DFT results

PET-OMat-S (machine-learned potential) gives rhombohedral In3Ga4P4As3 in #160 a c44 of 30.50 GPa, a VRH Poisson's ratio of 0.261, an empirical Vickers hardness estimate of 5.178 GPa, a longitudinal sound velocity v_l (polycrystalline) of 4.745 km/s, a polycrystalline transverse sound velocity of 2.700 km/s and a Debye characteristic temperature from elastic data of 307.6 K.

DFT (PBEsol) gives Nb2CSi in Pmm2 a VRH Poisson's ratio of 0.359, a longitudinal sound velocity v_l (polycrystalline) of 6.412 km/s, a polycrystalline transverse sound velocity of 3.010 km/s and a Debye characteristic temperature from elastic data of 416.5 K.

hybrid DFT (HSE06) gives orthorhombic TiRuAl4 in #65 a lowest ω_opt(Γ) (< 0 if imaginary) of 74.17 1/cm.

PET-OMAD-S (machine-learned potential) gives cubic NbPtGa in #216 (uniaxially strained by +1% along [001]) a strain energy per atom of 0.713 meV atom⁻¹ and a longitudinal stress in uniaxial tension (+) or compression (−) of 1.259 GPa.

mBEEF gives tetragonal YCu3P in #107 a DOS within ~0.2 eV of E_F of 0.340 states/eV per atom.

hybrid DFT (HSE06) predicts that orthorhombic Ba4SeSH4 in #65 has a highest phonon frequency at q = 0 for the cell used in the calculation of 912.0 1/cm and an alloy formation enthalpy from the I4/mmm parent compounds Ba2SeH2 and Ba2SH2 of 3.621 meV atom⁻¹.

PET-MAD-S 1.6 (machine-learned potential) predicts that ZnCd3Te4 in Pmm2 has a lowest ω_opt(Γ) (< 0 if imaginary) of 31.32 1/cm, a lattice thermal conductivity (κ_xx + κ_yy + κ_zz)/3 at room temperature of 4.682 W/(m·K) and a mean phonon thermal conductivity κ_ph at room temperature, excluding phonon-isotope scattering of 4.756 W/(m·K).

rev-vdW-DF2 gives trigonal In4Al2As3Sb3 in #156 a cell volume per atom of 30.9 Å³ per atom.

optB88-vdW gives MgPtP in P-6m2 (on the lattice of MgNiP) a DOS within ~0.2 eV of E_F of 0.291 states/eV per atom and an average v_F of 9.532 10⁵ m/s.

hybrid DFT (HSE06) gives CrB-type YGe in Cmcm (-0.8% biaxial strain in the (001) plane) a lowest ω_opt(Γ) (< 0 if imaginary) of 113.5 1/cm.

HSE03 predicts that MgMnCo2 in P4/mmm (-2.25% biaxial strain in the (001) plane, other dimensions held) (remark: doubtful: it relaxed to a cell whose proportions differ from the given one's by over 8%) has a lowest ω_opt(Γ) (< 0 if imaginary) of 127.4 1/cm.

DFT (r2SCAN) predicts that VNi2Al in Fm-3m has a heat of formation of -0.40 eV atom⁻¹.

DFT (r2SCAN) gives trigonal KRb3SeSO6 in #156 a heat of formation of -1.73 eV atom⁻¹.

hybrid DFT (HSE06) gives RuZn2Ge in P63/mmc a cell volume per atom of 15.4 Å³ per atom.

DD-PBE0+SOC predicts that BaPbLu4O8 in Amm2 (+1.5% biaxial strain in the (001) plane) has a calculated E_gap of 4.45 eV.

GFN1-xTB (tight binding) gives trigonal ScInGaAl3P6 in #143 an isotropic shear modulus μ (Hill approximation) of 25.47 GPa, a VRH-averaged elastic modulus E of 67.80 GPa, a highest phonon frequency at q = 0 for the cell used in the calculation of 420.5 1/cm, a VRH Poisson's ratio of 0.331, a longitudinal sound velocity v_l (polycrystalline) of 5.669 km/s and a polycrystalline transverse sound velocity of 2.849 km/s.

DFT-LDA gives orthorhombic Sc2ZrN3 in #71 (uniaxially strained by -1% along [010]) a DOS within ~0.2 eV of E_F of 0.179 states/eV per atom, a strain energy per atom of 1.723 meV atom⁻¹ and a longitudinal stress in uniaxial tension (+) or compression (−) of -5.134 GPa.

DFT (r2SCAN) gives Sc3CuZn3Si2 in P-62m a DOS within ~0.2 eV of E_F of 0.254 states/eV per atom.

In the lab, unstrained Ir (Fm-3m) shows a volume of 14.15 Å³/atom (diffraction). GFN1-xTB (tight binding) gives fcc Ir in #225 (uniaxially strained by -2.25% along [111]) a cell volume per atom of 15.1 Å³ per atom.

DFT (PBEsol) gives tetragonal Sc5Co4Ni in #123 a heat of formation of -0.39 eV atom⁻¹.

PET-MAD-S 1.6+D3(BJ) (machine-learned potential) gives tetragonal Ba2H2BrI in #99 a heat of formation of -1.70 eV atom⁻¹.

DFT (r2SCAN) gives Ag3BiSe4 in C2/m a DOS within ~0.2 eV of E_F of 0.381 states/eV per atom.

hybrid DFT (HSE06) gives tetragonal ZrNbN2 in #123 a lowest ω_opt(Γ) (< 0 if imaginary) of 138.2 1/cm.

DFT (r2SCAN) gives CuPt-ordered GaAs0.5Sb0.5 in #160 (+1.5% (0001) biaxial strain) a cell volume per atom of 26.4 Å³ per atom.